First-principles data

UBi2O6 (space group P-3m1) by HSE06 hybrid DFT -> computed VBM–CBM gap 2.68 eV
tetragonal NaTbO2 (space group I4_1/amd) by r2SCAN meta-GGA -> E_f -3.10 eV atom⁻¹
C4H10 (space group P21/c), -1.2% biaxial strain in the (001) plane by r2SCAN+D3(BJ) -> strain energy per atom 0.146 meV/atom, mean in-plane stress (negative in compression) -0.276 GPa
V9MoW (space group Cm) by SG4 -> cell volume per atom 13.5 Å3/atom
monoclinic diindium selenide (In2Se) (space group C2/m), at the lattice parameters of In2Te by DFT (PBEsol) -> average nearest-neighbor distance ⟨dNN⟩ 2.860 Å, mean distance between the selenium site and the 5 closest atoms 2.938 Å
LaClAt2 (space group R3m) by r2SCAN+rVV10 -> cell volume per atom 39.4 Å3/atom
cubic Tl2SnI6 (space group Fm-3m) by DFT (PBEsol) -> E_f -0.61 eV atom⁻¹
hexagonal Pd2AgCu2In (space group P-6m2) by PET-OMat-S (machine-learned potential) -> cell volume per atom 15.6 Å3/atom
Y5NiSe4 (space group I4/m), +1.6% biaxial strain in the (001) plane by r2SCAN meta-GGA -> unit-cell parameter a 9.222 Å, c-axis length 5.762 Å, ρ 5.551 g cm⁻³, average nearest-neighbor distance ⟨dNN⟩ 2.783 Å, d_min(Y–first shell) 2.674 Å, distance from yttrium to the furthest atom in its first coordination sphere 3.082 Å
tetragonal InPbTe2 (space group P4/mmm), at the lattice parameters of InGeTe2 by r2SCAN meta-GGA -> density of electronic states g(E) within roughly 0.2 eV on either side of the Fermi level 0.346 states/eV per atom, average Fermi velocity 6.679 10⁵ m/s
hexagonal molybdenum(IV) selenide (MoSe2) (space group P-6m2) by DFT (PBEsol) -> electron effective mass 0.59 m_0; vs experiment: MoSe2 (1H monolayer, P63/mmc): electron mass 0.8 m_e (monolayer, temperature dependence of Shubnikov-de Haas oscillation amplitude)
orthorhombic Pt3Au (space group Cmmm) by HSE06 hybrid DFT (remark: doubtful: it includes the strain energy of another functional's geometry) -> E_f 0.02 eV atom⁻¹